Calculated properties

Calculations on a neutral Nb antisite on the Mn site (site 1 of 4) in Ru3Mn8Nb (space group P3m1, No. 156) (simulation box of 36 atoms) with DFT (r2SCAN) yield a density of states within about 0.4 eV of the Fermi energy of 0.995 states/eV per atom. Calculations on the (010) surface of BaSn2Te3 (space group C2/c) (9.9 Å film) with DFT (LDA) (remark: doubtful) yield a surface energy per unit area of 0.36 J m⁻². Calculations on a neutral Zn antisite on the Y site in ZnRhY (space group P31m, No. 157) (simulation box of 27 atoms) with hybrid DFT (HSE06) yield a density of states within about 0.4 eV of the Fermi energy of 0.390 states/eV per atom. With DFT (r2SCAN), we obtain for Ag2Pt4SeS5 (space group Cm, No. 8) a harmonic mean of the directional hole effective masses of 0.673 m0, an isotropic shear modulus μ (Hill approximation) of 23.29 GPa, a Young's modulus E in the Hill approximation of 62.73 GPa, an E_mix (ref. Pt2AgSe3 and Pt2AgS3, both P-3m1) of 3.270 meV atom⁻¹, a Hill-averaged Poisson ratio of 0.347 and a polycrystalline longitudinal sound velocity of 3.332 km/s. Calculations on GaPd2Sr (space group P6_3/mmc, No. 194) with hybrid DFT (HSE06) yield a density of states within about 0.2 eV of the Fermi energy of 0.390 states/eV per atom. Calculations on HfTa2WC4 (space group P2/m) with MACE-MPA-0 (machine-learned potential) yield an E_form of -0.57 eV atom⁻¹. Calculations on In2Au3Pd4 (space group C2/m, No. 12) with DFT (r2SCAN) yield a minimum interatomic distance of 2.746 angstrom. Calculations on a P-for-S substitution (site 1 of 2) in ordered ScSe0.25S0.75 (space group Cmmm, No. 65) (sublattice concentration 1/12) with DFT (LDA) yield a density of states within about 0.4 eV of the Fermi energy of 0.494 states/eV per atom. Calculations on a (010)-oriented In2Cu2MgS5 surface (space group Cm, No. 8) (7.9-Å-thick slab) with DFT-PBEsol yield an ionisation energy of 5.09 eV. With DFT (r2SCAN), we obtain for a (110)-oriented Heusler AlPd2Sc surface (space group Fm-3m, No. 225) (4.5-Å-thick slab) an average nearest-neighbour interatomic distance of 2.597 angstrom, a slab thickness between the outermost nuclei of 2.474 angstrom and a minimum interatomic distance of 2.588 angstrom. Calculations on mullite-type Fe4Bi2O9 with hybrid DFT (HSE06) (remark: not the ground state) yield a calculated widest band gap in the vicinity of the Fermi level of 2.807 eV, a calculated E_LUMO − E_HOMO of 2.807 eV and a maximum site-projected spin moment of 4.256 μ_B. In the lab, it shows a band gap of 2.1 eV (approximate value) and an ordered moment of 3.52 μB (single crystal, for Fe, 15 K, single-crystal neutron diffraction). With DFT (r2SCAN), we obtain for Y2OS2 (space group P2_1/c, No. 14) a calculated min. direct gap of 3.044 eV. Calculations on the (101) surface of Ru2Ir3Zn (space group P4/mmm) (13.1 Å film) with DFT (r2SCAN) yield a workfunction of 4.63 eV. With r2SCAN+rVV10, we obtain for a Sn-for-Al substitution in AlNi4 (space group C2/m, No. 12) (sublattice concentration 1/6) an energy of substitution of 1.14 eV. With DFT-PBEsol, we obtain for SnBiAs3S7 (space group Cm) a mean interatomic distance between bismuth and its 6 nearest neighbouring atoms of 2.839 angstrom and a mean interatomic distance between arsenic and its 6 nearest neighbouring atoms of 2.634 angstrom. Calculations on a Ta-for-Zr substitution (site 1 of 2) in GaZnZr4C2 (space group P-6m2, No. 187) (sublattice concentration 1/16) with MS-B86bl yield a density of states within about 0.4 eV of the Fermi energy of 0.530 states/eV per atom. With DFT (r2SCAN), we obtain for an Au-for-Ni substitution in CuNiBa6 (space group P-31c, No. 163) (sublattice concentration 1/4) an energy of substitution of -1.91 eV. Calculations on In substituting for Pb (site 3 of 3) in Pb5CdS6 (space group C2/m) (1 in 15) with r2SCAN+SOC (remark: doubtful: it includes the strain energy of another functional's geometry) yield an energy of substitution of 0.20 eV. Calculations on a (11-20)-oriented BiHgCsF6 surface (space group P312, No. 149) (6.2-Å-thick slab) with hybrid DFT (HSE06) yield a calculated min. direct gap of 5.609 eV. With WC, we obtain for the (11-20) surface of Cd2SnS2Se (space group P3m1) (7.9 Å film) an electron affinity (EA) of 3.91 eV. With hybrid DFT (HSE06), we obtain for a (010)-oriented Y6AsSe5 surface (space group C2/m, No. 12) (12.1-Å-thick slab) a workfunction of 2.63 eV. With DFT (r2SCAN), we obtain for a (100)-oriented HfY2P3 surface (space group I4/mmm, No. 139) (11.6-Å-thick slab) a density of states within about 0.2 eV of the Fermi energy of 0.310 states/eV per atom. With DFT (LDA), we obtain for AlZnFeMn (space group Pmmm, No. 47) a density of states within about 0.4 eV of the Fermi energy of 0.714 states/eV per atom, a spin polarisation in the vicinity of the Fermi level of -36.26 % and a maximum site-projected spin moment of 2.551 μ_B. Calculations on a neutral vacancy on the Ga sublattice (6-fold site) in Ga9Zn3Sr (space group P-1, No. 2) (26-atom supercell, referenced to the pure elements) with r2SCAN+SOC (remark: doubtful: it includes the strain energy of another functional's geometry) yield an energy of formation of 0.14 eV.